DFT-PBEsol predicts that an isolated sheet of Hf₂ZrSnSe₈ (hafnium zirconium tin selenide) (-0.5% in-plane biaxial strain) has a workfunction of 5.62 eV.
DFT-HSE06 gives KCrP₂O₇ in C2, monoclinic (lattice parameters set to KCrAs₂O₇ values) a net spin moment of 0.27 Bohr magnetons per atom.
DFT (LDA) predicts that LuZn₃PAs₂ in P6̄m2, hexagonal ([0001] axis strained uniaxially by -1%) has an a-axis lattice constant of 4.329 Å, a lattice parameter c of 10.11 Å, a crystal density of 5.585 g/cc, an average distance from each atom to its closest neighbor of 2.342 Å, a minimum first-shell distance around Lu of 2.499 Å and a longest Lu bond length in the first coordination shell of 2.499 Å.
rigid-ion Morse (force field) gives Mg4GeSiO8 in F-43m a volume per atom of 10.0 Å3/atom.
MS2 predicts that ordered Mg₀.₂₅Cd₀.₂₅Zn₀.₅O in Amm2, orthorhombic (ε_biax = -1.2% in the (001) plane) has an average electron effective mass of 0.18 m0.
DFT (LDA) predicts that cubic GaN has a volume per atom of 11.2 Å3/atom. Measurements on GaN (P63mc) find a volume of 11.52 Å³/atom (diffraction).
DFT-PBE predicts that KSn₃P₃ (potassium tin phosphide) in Pnma, orthorhombic has a lowest ω_opt(Γ) (< 0 if imaginary) of 14.30 1/cm.
PBEsol+D3(BJ) gives Na₂S (sodium sulfide) in P6₃/mmc, hexagonal (under 2 GPa pressure) an average electron effective mass of 0.24 m0.
MACE-MPA-0 (machine-learned potential) predicts that TiNbO4 in P21 has a lowest ω_opt(Γ) (< 0 if imaginary) of 97.60 1/cm.
DFT-PBE predicts that the Mn-Fe-Al compound MnFe₂Al in I4/mmm, tetragonal (ε_biax = +0.75% in the (100) plane) has a largest local magnetic moment (spin contribution) of 2.122 μ_B.
rVV10 predicts that ReLi₂Cl₆ (rhenium lithium chloride) in R3̄, rhombohedral (remark: not the ground state) has a lowest ω_opt(Γ) (< 0 if imaginary) of 82.46 1/cm.
DFT-PBEsol predicts that Pt4GeSi3 in Pm (+2.4% uniaxial strain along [100]) has a volume per atom of 15.3 Å3/atom.
DFT-PBE gives an isolated sheet of ZnCl₂ (zinc chloride) an ionisation energy of 7.92 eV.
DFT-PBEsol gives the Cd-Al compound CdAl₄ in R3̄m, rhombohedral ([112̄0] axis strained uniaxially by +2%) a strain energy Es of 0.664 meV atom⁻¹ and a uniaxial stress σ (positive in tension) of 0.619 GPa.
DFT-PBEsol predicts that LiAuO (lithium gold oxide) in C2/c, monoclinic (under 2.5 GPa pressure) has a volume per atom of 12.7 Å3/atom.
DFT-PBEsol gives Pb₂ZrSnO₆ (lead zirconium tin oxide) in P4mm, tetragonal a hole effective mass (harmonic mean over directions) of 1.006 m0.